Calculated properties

## OsPAs [Pmn21], at 2 GPa
DFT (PBE) results
remark: without LO-TO splitting
top optical phonon: 472 cm⁻¹

## CoFe [Imma], -0.8% (001) biaxial strain
MACE-MPA-0 (machine-learned potential) results
volume: 11.5 Å³ per atom
observed: unstrained CoFe (Pm-3m): volume 11.66 Å³/atom (diffraction)

## TaPbS2 [P63/mmc], biaxially strained by -2.4% in the (0001) plane, cell otherwise fixed
DFT (PBE) results
remark: doubtful
density of states within about 0.2 eV of the Fermi level: 0.341 states/eV per atom
energy relative to the unstrained cell: 16.34 meV/atom

## HfTi2O6 [C222], under 4 GPa pressure
DFT (PBE) results
volume: 20.5 Å³ per atom

## Y2Al3BN6 [Cm], on the lattice of In2Al3BN6
DFT (PBEsol) results
computed band gap: 1.91 eV

## TiSiC2 [P3m1]
DFT (PBEsol) results
lattice constant a: 3.204 Å
lattice constant c: 20.80 Å
density: 3.591 g/cm³
mean distance to the nearest neighbour: 1.920 Å
shortest distance from Ti to its first shell of neighbours: 1.969 Å
longest distance from Ti to its first shell of neighbours: 2.091 Å

## CoNi2Fe2 [R3m]
EAM (force field) results
shear modulus (Hill average): 54.42 GPa
Young's modulus (Hill average): 145.9 GPa
elastic constant C11: 270.5 GPa
elastic constant C12: 110.5 GPa
elastic constant C13: 77.98 GPa
elastic constant C33: 294.9 GPa

## Mg2CdZn2O5 [R3m], +3% uniaxial strain along [0001]
r2SCAN meta-GGA results
lattice constant a: 3.250 Å
lattice constant c: 42.03 Å
density: 4.818 g/cm³
mean distance to the nearest neighbour: 1.999 Å
shortest distance from O to its first shell of neighbours: 1.964 Å
longest distance from O to its first shell of neighbours: 2.236 Å

## Rb4PtPdC4 [P-3m1], +3% (0001) biaxial strain
revPBE results
volume: 29.9 Å³ per atom

## Y4As2Se3 [P-6m2]
DFT (PBE) results
bulk modulus: 56 GPa

## Bi3SbTe6, nanosheet
HSE06 hybrid DFT results
computed band gap: 1.31 eV

## MgVAsO6 [Cm], under 4.5 GPa pressure
GLLB-SC results
remark: doubtful
mean electron mass: 4.63 electron masses

## LaO2 [Fm-3m], under 4 GPa pressure
rSCAN results
density of states within about 0.2 eV of the Fermi level: 1.783 states/eV per atom
mean Fermi velocity: 1.740 10⁵ m/s

## Li2TaNbS6 [R-3]
PW91 results
computed band gap: 0.00 eV

## Ta3VS10 [P4mm], on the lattice of Ta3NbS10
DFT (PBEsol) results
net moment: 0.07 μB per atom

## KNbS2 [P63/mmc]
DFT (PBEsol) results
volume: 19.5 Å³ per atom
observed: volume 19.65 Å³/atom (diffraction)